Simulation summary

Formula  Symmetry  System  Theory  Remark  Result  experiment
P6_3mc AlN  -  single-domain (0001) epitaxial film, +1% in-plane biaxial strain  r2SCAN+rVV10  not checked against measurements  second-order elastic constant C11 389 GPa; second-order elastic constant C12 125 GPa; second-order elastic constant C13 106 GPa; second-order elastic constant C33 355 GPa; second-order elastic constant C44 126 GPa  -
one layer of pseudomorphic W on Mo(110)  -  -  GGA-PBEsol  the added element's arrangement is assumed  electron work function 4.97 eV  -
Pt3Ga  P4/mbm, no. 127  -  r2SCAN meta-GGA  -  a-axis lattice constant 5.499 Å; cell length c 7.917 Å  a = 5.47, c = 7.89 Å (polycrystal)
amorphous In-Ga-O with In:Ga = 1:5  -  Ga atom (bonded to 5 O; 3.55 Å from the defect) at interstitial H (charge -1; as a hydroxyl; nearest metals Ga at 2.4 Å, Ga at 2.7 Å, In at 2.7 Å, Ga at 2.9 Å and Ga at 3.6 Å)  r2SCAN meta-GGA  such values missed their lab check; a learned potential made the glass; metals trap two of the electrons, and in HSE06 such forms are almost never as stable as charge +1; includes a lasting rearrangement of the glass  C_Q (e²qQ/h) of ⁷¹Ga -10.5 MHz; EFG asymmetry parameter η 0.73  -
amorphous Al2O3 with 7.2 OH/nm²  -  trimethylgallium adsorbed on a full inhibitor layer of (dimethylamino)trimethylsilane (bound by SiMe3(NMe2) + H* → SiC3H9* + C2H7N; 2.7 per nm²), less one molecule per cell,, A = 1.11 nm² per cell  transition-state theory on r2SCAN+rVV10  not checked against measurements; one patch of a glass that a learned potential made; the slab has a lower form; with estimated vibrations  Arrhenius activation energy of molecular desorption at 250 °C 1.26 eV; lg(A/s⁻¹) for desorption of the undissociated molecule, T = 250 °C 19.8; base-10 logarithm of the rate constant for desorption of the intact molecule in s⁻¹ at 150 °C 4.8; base-10 logarithm of the rate constant for desorption of the intact molecule in s⁻¹ at 250 °C 7.7; base-10 logarithm of the rate constant for desorption of the intact molecule in s⁻¹ at 350 °C 9.6  -
gas-phase dissociative electron attachment e⁻ + SiF3(NEtMe) → SiF2(NEtMe) + F⁻  -  -  r2SCAN-D4//ωB97X-D3(BJ)  not checked against measurements  thermodynamic threshold energy at 0 K 3.51 eV  -
tetragonal BaTiO3  P4mm, no. 99  substitutional indium impurity at the titanium site (InTi)  HSE06 hybrid DFT  the perfect host is probably unstable at 0 K; this charge state isn't settled  d_NN(In–O) at q = 0 2.12 Å; off-center displacement of In (charge state 0) 0.09 Å; d_NN(In–O) at q = -1 2.13 Å; off-center displacement of In (charge state -1) 0.09 Å  -
H-passivated Si(111) with a single H on every outermost Si atom  -  reaction Si-H* + SiH3(NiPr2) → Si-SiH3* + HNiPr2 (ligand exchange on a hydrogen-ended surface), in-plane supercell area of 1.15 nm²  HSE06-D3(BJ)//r2SCAN+rVV10  not checked against measurements  reactant adsorption energy (negative if bound) -0.55 eV; energy of the separated products relative to the separated reactants -0.21 eV; ΔE_rxn from separated reactants to products still adsorbed on the surface -0.55 eV; ΔE for desorption of the volatile product 0.34 eV  -
the reaction SiH3* → SiH2* + H* on Ru/Si-terminated CsCl-type RuSi(110)  -  -  rev-vdW-DF2  -  d_TS(Si-H), breaking bond 3.53 Å; modulus of the imaginary harmonic frequency of the transition structure on a rigid slab 473 cm^-1; net adsorbate charge at the transition state from Bader analysis 0.12 e; zero-point energy correction to the forward activation energy -0.10 eV  -
substitutional defect Ti_Pt in an unsupported 1T-PtSe2 sheet one monolayer thick  -  -  r2SCAN+rVV10  such values missed their lab check  (+/0) thermodynamic transition level above the valence band edge -0.18 eV; (+/0) thermodynamic transition level below the conduction band edge 1.75 eV; ε(+1/0) vs. vacuum -6.13 eV; (0/-) thermodynamic transition level above the valence band edge 1.71 eV; (0/-) thermodynamic transition level below the conduction band edge -0.14 eV; ε(0/-1) vs. vacuum -4.24 eV  -
N on O's site in amorphous In-Ga-Zn oxide (In:Ga:Zn = 4:2:3)  -  at an O site originally bonded to In at 2.07 Å, In at 2.10 Å, In at 2.17 Å  HSE06 (relaxed in HSE06)  a learned potential made the glass; not checked against measurements, and a related check on crystals missed; one site in one model  (+/0) thermodynamic transition level below the conduction band edge 0.62 eV; (0/-) thermodynamic transition level below the conduction band edge 0.36 eV; (+/-) thermodynamic transition level above the valence band edge 1.78 eV; (+/0) thermodynamic transition level above the valence band edge 1.64 eV; (0/-) thermodynamic transition level above the valence band edge 1.91 eV  -
bare Cu(111)  -  C atom (bonded to F, and to 3 Cu of the surface) of intact adsorbed CF, coverage 1.14 per nm²  PBEsol ΔSCF on r2SCAN+rVV10 geometries  not checked against measurements  C 1s CLS relative to C coordinated to 4 H in an isolated CH4 molecule, with the pre-adsorption surface work function added -1.01 eV  -